{"compound": "Dy2S3", "space_group": "Pnma", "method": "DFT-PBEsol", "ΔEf [eV/atom]": -2.2}
{"compound": "AlB2-type CrB2", "method": "DFT-PBE", "G_iso [GPa]": 191, "orientation-averaged Young's modulus [GPa]": 459, "ν_iso": 0.204, "second-order elastic constant C11 [GPa]": 610, "second-order elastic constant C12 [GPa]": 138, "second-order elastic constant C13 [GPa]": 104, "experimental value": "shear modulus = 175 GPa (single crystal, 300 K, rectangular parallelepiped resonance), Young's modulus = 540 GPa, Poisson's ratio = 0.207 (300 K, Hill average of measured elastic constants), C11 = 583.7 GPa (single crystal, 300 K, rectangular parallelepiped resonance), C12 = 117.3 GPa (single crystal, 300 K, rectangular parallelepiped resonance), C13 = 119.7 GPa (single crystal, 300 K, rectangular parallelepiped resonance)"}
{"compound": "Ba3V4O13", "space_group": "C2/c, No. 15", "method": "DFT-r2SCAN", "high-frequency dielectric constant": 3.32}
{"compound": "tetragonal Na3SbS4", "space_group": "P-421c", "method": "r2SCAN+rVV10", "maximum Gamma-point phonon wavenumber with the LO-TO correction [cm^-1]": 404}